DFT results

## Ba2AlSiP [P21/m]
PET-OMat-S (machine-learned potential) results
compression modulus: 27 GPa

## rhombohedral Mo3NbSc2 [R-3m]
r2SCAN+rVV10 results
DOS near EF (about ±0.2 eV): 1.228 states/eV per atom

## monoclinic Al3InN3Sb [Cm]
DFT (r2SCAN) results
unit-cell edge length a: 12.73 angstrom
lattice parameter b: 3.091 angstrom
unit cell dimension c: 8.820 angstrom
ρ: 4.616 g/cm3
average nearest-neighbor distance: 2.017 angstrom
β (conventional cell): 131.8 °

## trigonal ordered Cd0.625Hg0.375S [P3m1], (11-20) in-plane biaxial strain of -1.6%
PET-OMat-S+D3(BJ) (machine-learned potential) results
strain-induced change in total energy: 2.933 meV/atom
half-trace of the in-plane stress tensor (compression negative): -1.122 GPa

## orthorhombic AlIn4Mg2Sn4Zn [I222], (010) in-plane biaxial strain of -1.5%
mBEEF results
DOS near EF (about ±0.4 eV): 0.360 states/eV per atom

## hexagonal Ni5Zn [P-62m]
MS-PBEl results
remark: doubtful: it includes the strain energy of another functional's geometry
enthalpy of formation: -0.03 eV atom⁻¹

## cubic K2O6PoZr [Fm-3m]
DFT (PBEsol) results
volume per atom: 13.9 Å3/atom

## monoclinic FeGaI6 [Cm]
PBEsol+SOC results
largest single-site spin moment (m_max): 3.492 Bohr magnetons
max. abs. orbital moment on a single atom: 0.157 Bohr magnetons

## trigonal F6Hg2Mg [P-31m]
DD-r2SCANH results
theoretical band-gap energy: 5.41 eV

## monoclinic Ag2MgS2Se2Si [C2]
PET-MAD-S 1.6 (machine-learned potential) results
volume per atom: 23.3 Å3/atom

## B-Nb2O5 [C2/c]
WC results
volume per atom: 12.0 Å3/atom
measured: volume = 11.91 Å³/atom (diffraction)

## tetragonal O6Sc2Sr3 [I4/mmm], +2.25% [100]/[001] shear strain
hybrid DFT (HSE06) results
theoretical band-gap energy: 4.04 eV

## Mn2AlIn [P4/mmm]
DFT (r2SCAN) results
compression modulus: 82 GPa

## tetragonal Co4Si5Ta [P4/mmm], lattice parameters set to TaCo4Al5 values
HISS results
magnetization M: 0.40 Bohr magnetons per atom

## tetragonal AlGaS4Zn [I-4], at a pressure of 2 GPa
DFT (r2SCAN) results
volume per atom: 20.1 Å3/atom

## orthorhombic ordered In0.5Ga0.5Te [I222], at a pressure of 2 GPa
DFT (r2SCAN) results
volume per atom: 28.9 Å3/atom